Y2SiS (space group I41/amd)
functional: MACE-MPA-0 (machine-learned potential)
average volume per atom: 23.3 Å^3/atom

Al₃P₂As (space group Imm2)
functional: PET-MAD-S 1.6+D3(BJ) (machine-learned potential)
GH: 45.58 GPa
Young's modulus (Voigt–Reuss–Hill average): 114.3 GPa
polycrystalline Poisson's ratio ν (Hill average): 0.254
calculated Vickers hardness (empirical relation): 6.883 GPa
speed of sound (longitudinal, polycrystalline): 6.939 km/s
polycrystalline transverse sound velocity: 3.983 km/s

Sc2SbS (space group P-6m2)
functional: r2SCAN
density of states within about 0.2 eV of the Fermi energy: 0.470 states/eV per atom
avg. Fermi velocity vF: 4.120 10⁵ m/s
orientationally averaged unscreened plasma frequency: 3.219 eV
bare in-plane plasma frequency ωp,ab: 3.355 eV
c-axis unscreened plasma energy: 2.930 eV
ρ × λ (directional average): 20.97 10⁻¹⁶ Ω m²

NiCu₄ (space group I4/m), -1.2% biaxial strain parallel to (001)
functional: optPBE-vdW
average volume per atom: 11.8 Å^3/atom

H₄SnNCl₃ (space group R3), at 4.5 GPa
functional: r2SCAN+D3(BJ)
average volume per atom: 16.4 Å^3/atom

YScB4 (space group Immm)
functional: MS2
density of states within about 0.2 eV of the Fermi energy: 0.308 states/eV per atom

Ta₂Ti₃Ni (space group R3̄m)
functional: MACE-MPA-0 (machine-learned potential)
remark: without LO-TO splitting
maximum zone-center phonon frequency (no LO-TO splitting): 223 1/cm

6H-silicon carbide (space group P6₃mc), +2.4% biaxial strain in (0001), no Poisson relaxation
functional: HSE06
calculated minimum direct band gap: 4.125 eV
measured: unstrained SiC (3C, F-43m): smallest direct gap 5.8 eV (X5v-X1c critical point transition, assigned with band calculation, reflectivity)

NaCuC₂ (space group P4/mmm), uniaxial [100] strain of -0.5%
functional: rev-vdW-DF2
average volume per atom: 17.0 Å^3/atom

ZnCd₂Te₃ (space group Cmc2₁)
functional: r2SCAN
total (electronic + ionic) dielectric constant: 10.4

Ag4TiTeS3 (space group Cm)
functional: PBEsol
formation enthalpy: -0.41 eV per atom

Co₂N (dicobalt nitride) (space group Pnnm)
functional: PBEsol
remark: without LO-TO splitting
maximum zone-center phonon frequency (no LO-TO splitting): 632 1/cm

TaRuCu₄ (space group F4̄3m)
functional: PBEsol
wavenumber of the lowest-lying optical phonon at the Brillouin zone centre (negative if imaginary): 109.2 1/cm

InGa6P4Sb3 (space group Cm)
functional: PET-OMat-S+D3(BJ) (machine-learned potential)
average volume per atom: 24.2 Å^3/atom

CaO₂ (calcium peroxide) (space group Cmcm), +1.5% biaxial strain parallel to (001)
functional: AM05
E(ε) − E(0): 2.421 meV/atom
mean biaxial stress (tension positive): 1.908 GPa

Al₂NP (space group Cm), uniaxial [100] strain of -2%
functional: r2SCAN
E(ε) − E(0): 4.408 meV/atom
uniaxial normal stress (compression negative): -4.737 GPa

Sr₂CaIn₃Bi₆ (space group C2/m)
functional: PBEsol
average volume per atom: 29.4 Å^3/atom

MgTe (magnesium telluride) (space group Fm3̄m)
functional: r2SCANh
calculated energy gap: 1.40 eV
measured: MgTe (zincblende, F-43m): band gap 3.4 eV (direct, low temperature)

BaLaRu₂Ge₂ (space group P4mm)
functional: r2SCAN
average volume per atom: 24.9 Å^3/atom

Mg2Zn3O5 (space group Cm)
functional: LDA
orientationally averaged effective hole mass (harmonic average): 0.679 m0

AuCl (space group I41/amd), -1.5% biaxial strain in the (001) plane
functional: PBEsol
wavenumber of the lowest-lying optical phonon at the Brillouin zone centre (negative if imaginary): 35.00 1/cm

GaB₂P₂Sb (space group P3m1)
functional: MS0
orientationally averaged effective hole mass (harmonic average): 0.258 m0

LuNi₂B₂C (lutetium nickel borocarbide) (space group I4/mmm), uniaxial [001] strain of +0.5%
functional: PBEsol
density of states within about 0.2 eV of the Fermi energy: 0.511 states/eV per atom
orientationally averaged unscreened plasma frequency: 4.681 eV
bare in-plane plasma frequency ωp,ab: 4.707 eV
c-axis unscreened plasma energy: 4.630 eV
ρ × λ (directional average): 9.793 10⁻¹⁶ Ω m²
ρλ perpendicular to the c-axis: 9.881 10⁻¹⁶ Ω m²
measured: unstrained LuNi2B2C (I4/mmm): plasma energy 4 eV (quoted from Bommeli et al. 1997), plasma energy 3.3 eV (in the basal plane, infrared reflectance), plasma energy 4 eV (single crystal)

CuBTeSe (space group Cc)
functional: PBEsol+U
polycrystalline transverse sound velocity: 2.717 km/s
ΘD (elastic): 337.4 K

ordered CsNa₀.₅Li₀.₅MnTe₂ (space group C222)
functional: HSE06
remark: not the ground state
formation enthalpy: -1.05 eV per atom

GaVO₄ (gallium vanadate) (space group C2/m)
functional: M05-2X
calculated energy gap: 7.07 eV

SeO₂ (selenium dioxide) (space group C2/c)
functional: LDA (VWN)
calculated minimum direct band gap: 3.009 eV

CsCl-type NiMn, uniaxial [001] strain of +3%
functional: r2SCAN
crystal density: 7.571 g/cm3
mean nearest-neighbor separation: 2.531 Å
shortest center-to-vertex distance in the Ni coordination polyhedron: 2.531 Å
maximum first-shell bond length around nickel: 2.531 Å
mean transverse strain ε_trans: -1.540 %

ZnRhF₆ (space group R3̄), +0.8% biaxial strain parallel to (0001)
functional: PBEsol
density of states within about 0.2 eV of the Fermi energy: 0.832 states/eV per atom
spin polarization near EF: -95.35 %
maximum site-projected spin moment: 0.572 μB
E(ε) − E(0): 0.209 meV/atom
mean biaxial stress (tension positive): 0.298 GPa

TaAlSi (space group P3₂12)
functional: LDA
density of states within about 0.2 eV of the Fermi energy: 0.467 states/eV per atom

Ba₂SrTiSn₂O₉ (space group P3̄m1)
functional: PBEsol
direction-averaged optical dielectric constant: 5.013
polarization-averaged long-wavelength refractive index: 2.239
Δn (ne − no): -0.017

Sn₂CGe (space group P6₃mc), -2.4% biaxial strain parallel to (101̄0)
functional: PET-OMat-S (machine-learned potential)
E(ε) − E(0): 9.790 meV/atom
mean biaxial stress (tension positive): -2.934 GPa